We ran PBEsol on AsCd4Cl2Sb (I-4) and found that its shear modulus (Hill average) is 6.67 GPa, its Young's modulus (Hill average) is 18.73 GPa, its elastic constant C11 is 33.07 GPa, its elastic constant C12 is 30.85 GPa and its elastic constant C13 is 29.05 GPa.
We ran CHGNet 0.3.0 (machine-learned potential) on AsGaInP (R3m) (biaxially strained by -3% in the (0001) plane) (remark: without LO-TO splitting) and found that its highest zone-center phonon frequency is 251 cm-1.
When Ba2Nb2O7 (C2/m) is calculated with LDA, the formation energy is -3.20 eV/atom.
When N4Sc2W (Fddd) is calculated with LDA, the formation energy is -1.41 eV/atom.
We ran MACE-MPA-0 (machine-learned potential) on MoNi5 (Cmmm) (remark: without LO-TO splitting) and found that its highest zone-center phonon frequency is 232 cm-1.
When CaGa6Pt (P4/mmm) is calculated with r²SCAN, the phonon-limited resistivity at 300 K is 18.8 μΩ cm.
We ran BEEF-vdW on K3ORb3Se2 (Fmm2) and found that its calculated smallest direct gap is 1.163 eV.
When CuLa2LiO2Te2 (P-4m2) is calculated with rMS-RPBEl, the formation energy is -2.06 eV/atom.
When Li2SSe2Si (Cc) is calculated with LDA, the mean electron effective mass is 0.42 m_e.
We ran rev-vdW-DF2 on FePPd (P4/nmm) and found that its density of states within about 0.2 eV of the Fermi level is 1.045 states/eV per atom, its spin polarisation near the Fermi level is -36.09 % and its largest spin moment on one atom is 0.423 μB.
We ran PET-OMat-S (machine-learned potential) on CdMn2O4Zn (I-42m) (at the lattice parameters of Mg2CdZnO4) (remark: without LO-TO splitting) and found that its highest zone-center phonon frequency is 533 cm-1.
When As3Cs2Mg4Na2P (I4mm) (pressurized to 8 GPa) is calculated with GLLB-SC, the calculated band gap is 2.62 eV.
When Al2GaN3 (I-4m2) (+0.8% axial strain in the [100] direction) is calculated with vdW-DF3-opt2, the calculated band gap is 3.17 eV. As measured, Al2GaN3 (alloy, P63mc) has a band gap of 4.87 eV (film, optical transmittance and reflectance).
We ran SG4 on CaAl2S4 (I422) and found that its bulk modulus is 44 GPa.
When Ge2NiPtZr2 (R3m) is calculated with SCAN+rVV10, the hole mass (harmonic mean over directions) is 0.646 m_e.
When CaMn2As2 (P21/m) is calculated with PET-OMat-S (machine-learned potential) (remark: without LO-TO splitting), the highest zone-center phonon frequency is 271 cm-1.
We ran PBEsol on MgMn2P2 (P-3m1) and found that its bulk modulus is 113 GPa.
We ran PET-MAD-S 1.6 (machine-learned potential) on Hf2PdSb3 (P-4m2) and found that its highest zone-centre vibration of the computed cell is 178.5 cm⁻¹.
When Al3AsGaP3 (Amm2) is calculated with BEEF-vdW, the volume is 21.6 Å³/atom.
We ran BEEF-vdW on MgAl2Se4 (R-3m) (on the lattice of MgAl2S4) and found that its calculated band gap is 1.51 eV.
When AgAlMg2S4 (I-42m) is calculated with PBEsol, the calculated band gap is 2.33 eV.
When AgCu2Ta (I4/mmm) (at the lattice parameters of TaRuCu2) is calculated with PBEsol+SOC, the calculated band gap is 0.00 eV.
We ran PBEsol on GeNa2PbSe4 (Cm) ((010) plane strained biaxially by +2.25%, remaining dimensions unchanged) (remark: without LO-TO splitting) and found that its highest zone-center phonon frequency is 260 cm-1.
When strontium orthogermanate (P2_1/m) is calculated with HSE06, the calculated smallest direct gap is 5.378 eV.